Computed values

BaLaAu2Zn2 (P-3m1) | DFT-r2SCAN | length of lattice vector a: 4.633 Å | c lattice constant: 8.286 Å | calculated density: 8.636 g cm⁻³ | mean distance to the closest neighbouring atom: 2.909 Å
ordered In0.8Al0.2As0.4Sb0.6 (Cm) | DFT (LDA) | mean atomic volume: 30.0 Å^3/atom
PtS2O8 (C2/m) | SCAN+rVV10 (remark: doubtful: it relaxed to a cell whose proportions differ from the given one's by over 8%) | formation energy: -1.17 eV/atom
BaAcGaO4 (I4mm) | r2SCAN+D3(BJ) (remark: doubtful) | birefringence n∥ − n⊥ relative to the optic axis: 0.028
AgB (P-3m1) | DFT-PBEsol | DOS within ~0.2 eV of EF: 0.345 states/eV per atom | average Fermi velocity: 7.940 10⁵ m/s | Drude ħω_p (rms average over x, y and z): 7.825 eV | in-plane Drude plasma frequency: 8.218 eV | Drude plasma frequency for light polarized along c: 6.973 eV | orientationally averaged ρλ figure of merit: 7.792 10⁻¹⁶ Ω m²
MnFe2Pd3 (P4/mmm) | PBEsol+SOC (remark: not the ground state) | net spin moment: 1.77 μ_B/atom
wurtzite SiC, ε = +2.4% along [1-100], all other strain components zero | SevenNet-l3i5 (machine-learned potential) | strain energy per atom: 7.279 meV/atom | uniaxial tensile stress (negative in compression): 9.181 GPa
ordered In0.25Al0.5Ga0.25As0.5Sb0.5 (Pm), (010) in-plane biaxial strain of +1.5% | DFT-HSE06 | computed band gap: 0.61 eV
TaRu2Co (P4/mmm) | TM | mean atomic volume: 13.6 Å^3/atom
ordered Mg0.5Cd0.5S (R3m), uniaxial strain ε = +1% along [0001] | evGW0@r2SCAN | computed lowest direct band-gap energy E_dir: 3.440 eV
Nb, +2% biaxial strain parallel to (001), zero out-of-plane strain | SevenNet-0 (machine-learned potential) | strain energy per atom: 15.79 meV/atom | avg. in-plane stress (+ = tension): 6.574 GPa
NaLiSO4 (I-4) | DFT (LDA) | GH: 8.88 GPa | isotropic Young's modulus in the Voigt–Reuss–Hill (VRH) scheme: 25.09 GPa | elastic constant C11: 67.68 GPa | elastic constant C12: 42.79 GPa | elastic constant C13: 42.23 GPa
CaTe2 (I4/mcm) | DFT-PBEsol | DOS within ~0.2 eV of EF: 0.195 states/eV per atom | GH: 23.28 GPa | isotropic Young's modulus in the Voigt–Reuss–Hill (VRH) scheme: 58.75 GPa | elastic constant C11: 70.68 GPa | elastic constant C12: 50.44 GPa | elastic constant C13: 19.89 GPa
YGaO2S (P4mm) | SevenNet-l3i5+D3(BJ) (machine-learned potential) (remark: without LO-TO splitting) | ω_max(Γ): 533 cm-1
NaZn2AlS4 (I-42m) | DSH | computed band gap: 4.47 eV
ZnGeN2 (R-3m) | DFT-HSE06 (remark: without LO-TO splitting) | ω_max(Γ): 682 cm-1 [measured: ZnGeN2 (Pna21): highest zone-centre phonon 785.9 cm⁻¹ (single crystal, polarized micro-Raman)]
VCrW (I4mm) | PBEsol+DMFT | maximum long-time d-shell magnetic moment in the paramagnetic phase: 0.103 Bohr magnetons | largest instantaneous d-shell moment m_inst: 1.880 Bohr magnetons | ratio of the quasiparticle effective mass to the band mass: 1.148
Mg3BN3 (P4/mmm), pressure: 4 GPa | WC | computed lowest direct band-gap energy E_dir: 0.451 eV
V3Al (P4/mmm), (100) in-plane biaxial strain of -0.8% | DFT-PBEsol | mean atomic volume: 13.4 Å^3/atom
FrNa2AsSe4 (I-42m), using the FrNa2AsS4 cell parameters | r2SCAN+D3(BJ) (remark: without LO-TO splitting) | ω_max(Γ): 311 cm-1
CdZn4S5 (R3m) | DFT-PBEsol | lowest zone-center optical phonon frequency (negative if imaginary): 38.36 cm-1 | orientationally averaged electronic relative permittivity εr,∞: 6.160 | directionally averaged lattice thermal conductivity κL at room temperature: 11.68 W/(m K) | basal-plane (⊥ c) lattice thermal conductivity at room temperature: 13.56 W/(m K) | lattice contribution to the c-axis thermal conductivity at room temperature: 7.906 W/(m K) | directionally averaged lattice thermal conductivity at room temperature without isotope scattering: 12.41 W/(m K) [measured: Cd0.2Zn0.8S (alloy): electronic permittivity 5.1 (infrared reflection)]
AlNiP (I4/mmm) | DFT-r2SCAN | DOS within ~0.2 eV of EF: 0.388 states/eV per atom | Drude ħω_p (rms average over x, y and z): 5.167 eV | in-plane Drude plasma frequency: 5.537 eV | Drude plasma frequency for light polarized along c: 4.331 eV | orientationally averaged ρλ figure of merit: 11.59 10⁻¹⁶ Ω m² | basal-plane resistivity scaling figure of merit (ρ0λ): 10.68 10⁻¹⁶ Ω m²
BeHgZn3S3Te2 (Cm) | MACE-MPA-0+D3(BJ) (machine-learned potential) (remark: without LO-TO splitting) | ω_max(Γ): 484 cm-1
AlSb (F-43m), -1% uniaxial strain along [110] | DFT-PBEsol | mean atomic volume: 29.0 Å^3/atom [measured: unstrained AlSb (F-43m): volume 28.86 Å³/atom (diffraction)]
ordered Cd0.25Hg0.25Zn0.5Te (P-4m2) | DFT-PBEsol | effective mass of electrons: 0.04 m_0
Ti4Pt3NiGe4 (R3m) | DFT-PBEsol | lowest zone-center optical phonon frequency (negative if imaginary): 58.05 cm-1 | directionally averaged lattice thermal conductivity κL at room temperature: 15.34 W/(m K) | basal-plane (⊥ c) lattice thermal conductivity at room temperature: 17.56 W/(m K) | directionally averaged lattice thermal conductivity at room temperature without isotope scattering: 15.71 W/(m K)
K2TlTaSe4 (I-42m), (001) in-plane biaxial strain of -1.2% | DFT-r2SCAN | mean atomic volume: 31.5 Å^3/atom
SrSnF6 (R-3) | DFT-r2SCAN (remark: doubtful) | hole effective mass (harmonic mean over directions): 7.872 m_0
CaNi3 (R-3m) | OFR2 | mean atomic volume: 16.3 Å^3/atom
TiAu4 (I4/m) | EAM (force field) (remark: without LO-TO splitting) | ω_max(Γ): 187 cm-1
SiSSe (C2/m), pressure: 1 GPa | HSE06+D3 (remark: without LO-TO splitting) | ω_max(Γ): 594 cm-1
BiCuO2 (P6_3/mmc) | GW (G0W0@r2SCAN) | computed band gap: 0.92 eV